Calculated properties

According to RPBE, FeB-type MnB [Pnma] has a formation energy of -0.49 eV/atom. In experiments on MnB (Pnma), the formation enthalpy is -0.3903 eV/atom (298 K). At the r2SCAN0 level, cubic nickel(II) chromite shows a lattice constant a of 8.290 Å. When it is measured, a = 8.32 Å (H1_1 (spinel type), diffraction). According to HSE06, Ba2YbTaO6 [Fm-3m, No. 225] has a calculated band gap of 4.89 eV. According to HSE06, double perovskite Ba2EuSbO6 (remark: in its own antiferromagnetic order) has a magnetic moment of 0.00 μB/atom. According to r2SCAN0, permingeatite (Cu3SbSe4) has an elastic constant C33 of 87.8 GPa, an elastic constant C44 of 39.4 GPa and an elastic constant C66 of 40.2 GPa. According to r2SCAN, Ti2AlN [P63/mmc, No. 194] has a lattice constant a of 2.976 Å and a lattice constant c of 13.622 Å. Experimentally, Ti2AlN (P63/mmc) has a = 2.999, c = 13.65 Å. According to HSEsol, xenotime holmium(III) phosphate (remark: 4f levels left out) has a calculated band gap of 8.08 eV. At the HSE06+D3 level, elpasolite caesium silver bismuth bromide (remark: without LO-TO splitting) shows a highest zone-center phonon of 187 cm-1. When it is measured, the highest zone-centre phonon is 175 cm⁻¹ (single crystal, Raman spectroscopy at 532 nm). According to r2SCAN+D4, RbTbSe2 [R-3m, No. 166] has a volume of 30.6 Å³/atom. Measurements on it find a volume of 30.37 Å³/atom (153 K, diffraction). At the r2SCAN+D4 level, scheelite-type europium(II) tungstate shows a volume of 14.0 Å³/atom. At the revPBE level, Hg3AsS4Cl [P63mc, No. 186] (remark: it relaxed far from the starting structure) shows a volume of 37.8 Å³/atom. According to optB88-vdW, Cu2MnIn [Fm-3m] has a lattice constant a of 6.192 Å. Measurements on it find a = 6.206 Å (L21, 298 K). At the HSE06+D3 level, NiSO4·H2O [C2/c] (remark: D3 may have made this false; near a switch in D3) shows a bulk modulus of 70 GPa. As measured, NiSO4·H2O (C2/c) has a bulk modulus of 60 GPa (monoclinic kieserite type (alpha), high-pressure crystallography). At the vdW-DF-cx level, TaFe2 [P63/mmc] shows a spin moment of Ta of 0.08 μB and a spin moment of Fe of 0.93 μB. At the LAK level, pyrite FeS2 [Pa-3] shows a spin moment of Fe of 3.48 μB. According to BLYP, L12 ErPt3 has a lattice constant a of 4.182 Å. Experimentally, it has a = 4.05 Å (ordered Cu3Au type). At the B3LYP level, LaNi [Cmcm, No. 63] shows a formation energy of -0.46 eV/atom. Experiment gives it a formation enthalpy of -49.6 kJ/mol (CrB type). According to PBEsol, CaIrO3 [Cmcm] has a bulk modulus of 175 GPa. When it is measured, the bulk modulus is 181 GPa (single crystal, single-crystal compression to 8 GPa). At the r2SCAN+D3 level, α-beryllium dichloride [Ibam, No. 72] shows a volume of 21.9 Å³/atom. Experiment gives it a volume of 22.58 Å³/atom (diffraction). At the HSE06+D3 level, Tl [P63/mmc] shows an elastic constant C33 of 71.2 GPa, an elastic constant C44 of 13.2 GPa and an elastic constant C66 of 4.8 GPa. As measured, Tl (P63/mmc) has a C33 of 52.8 GPa (single crystal, 300 K), a C44 of 7.26 GPa (single crystal, 300 K, ultrasonic pulse-echo) and a C66 of 2.7 GPa (hexagonal, single crystal, 298 K). According to DD-RSH-CAM with spin-orbit coupling, rock-salt RbCl [Fm-3m] (on the r2SCAN+rVV10 structure) has a calculated least direct gap of 8.94 eV. In experiments on it, the band gap is 8.2 eV (rocksalt, 80 K, direct, Γ15(3/2)-Γ1 interband threshold, optical absorption). At the MS2 level, γ'-MoC [P63/mmc] shows an isotropic shear modulus of 134 GPa, an isotropic Young's modulus of 357 GPa, an isotropic Poisson's ratio of 0.332, an elastic constant C11 of 523 GPa, an elastic constant C12 of 180 GPa and an elastic constant C13 of 332 GPa. Experimentally, MoC (hexagonal) has a Poisson's ratio of 0.204. According to r2SCAN+rVV10, InSb (indium monoantimonide) has a lattice constant a of 6.522 Å. Measurements on it find a = 6.48 Å (300 K). At the optB86b-vdW level, In2Te3 [Imm2] shows a calculated band gap of 0.06 eV. When In2Te3 (α, F-43m) is measured, the band gap is 1.2 eV (0 K).